With GFN1-xTB (tight binding), we obtain for ZB InP (uniaxial strain ∥ [111]: +2%) a volume per atom of 27 A^3/atom. As measured, unstrained InP (F-43m) has a volume of 25.41 Å³/atom (diffraction).
Calculations on Al2SeS (P-6m2) (at 2 GPa) with PBE+D3(BJ) yield a volume per atom of 22 A^3/atom.
With DFT (r2SCAN), we obtain for hexagonal TaSiC2 (P6_3mc, hexagonal) (P3m1 configuration, 50% heteroatomic pairs) (remark: doubtful: it includes the strain energy of another functional's geometry) an energy relative to the P3m1 ordering with 25% unlike pairs of 97.04 meV/atom.
Calculations on rhombohedral Al2NP (R3m, rhombohedral) with DFT (PBEsol) (remark: without LO-TO splitting) yield a maximum zone-center phonon frequency (no LO-TO splitting) of 639 cm-1.
With MACE-MPA-0 (machine-learned potential), we obtain for tetragonal LiFe2ZnAs2 (P4mm, tetragonal) (uniaxial strain ∥ [001]: -1%) a lowest q = 0 optical phonon frequency ν_opt (minus sign if imaginary) of 100.7 cm-1.
With PET-OMat-S (machine-learned potential), we obtain for beta-Sn (I4_1/amd, tetragonal) (P = 3 GPa) a volume per atom of 27 A^3/atom. As measured, Sn (I41/amd) at ambient pressure has a volume of 27.06 Å³/atom (298 K, diffraction).
Calculations on cubic Ba3GeTe4 (Pm-3m, cubic) with DFT (PBEsol) yield a bulk modulus of 34 GPa.
Calculations on tetragonal Pb2AlNbO6 (P4/mmm, tetragonal) (biaxially strained by +2% in the (001) plane) with HSE06@PBE yield a calculated direct band gap of 2.356 eV.
Calculations on CuPt-ordered GaP0.5As0.5 with DFT (PBE) yield a formation energy from the elements of -0.4 eV per atom.
With DFT (PBE), we obtain for monoclinic ordered Hf0.25Ti0.75Ge0.5Si1.5 (P2, monoclinic) (P = 6 GPa) a maximum distance from Si to its first-shell neighbors of 3.289 Å and a volume change of -4.108 %.
With DFT (PBE), we obtain for CO2 (C2221) a calculated direct band gap of 6.966 eV.
With MACE-MPA-0 (machine-learned potential), we obtain for spinel Cd2SnO4 a speed of sound (longitudinal, polycrystalline) of 4.859 km/s, an aggregate shear-wave velocity VS of 2.246 km/s and a Debye temperature (elastic) of 309.6 K.
Calculations on B2 RuAl (Pm-3m, cubic) with r2SCAN+rVV10 yield a mean density of states in a window of roughly ±0.2 eV centred on EF of 0.753 states/eV per atom, an average Fermi velocity of 5.844 10⁵ m/s, a Hill-averaged shear modulus GH of 120.9 GPa, a polycrystalline Young's modulus (Hill) of 308.2 GPa, a C11 of 356.8 GPa and a C12 of 164.4 GPa. In experiments on RuAl (Pm-3m), the shear modulus is 106 GPa (polycrystal, experimental column of Table 8) and the Young's modulus is 267 GPa (B2).
With MACE-MPA-0 (machine-learned potential), we obtain for hexagonal TaB2 (P = 6 GPa) a volume per atom of 9 A^3/atom. As measured, TaB2 (P6/mmm) at ambient pressure has a volume of 8.81 Å³/atom (diffraction).
With PBE+D3(BJ), we obtain for hexagonal WSTe (P-6m2, hexagonal) (under biaxial strain of +2.4% in the (0001) plane, other dimensions fixed) a mean distance to the closest neighbouring atom of 2.588 Å, a shortest Te–X distance (X in the first shell) of 2.711 Å and a maximum distance from Te to its first-shell neighbors of 2.711 Å.
Calculations on orthorhombic LiMgAs (Pnma, orthorhombic) with DFT (PBEsol) yield a lowest q = 0 optical phonon frequency ν_opt (minus sign if imaginary) of 93.41 cm-1.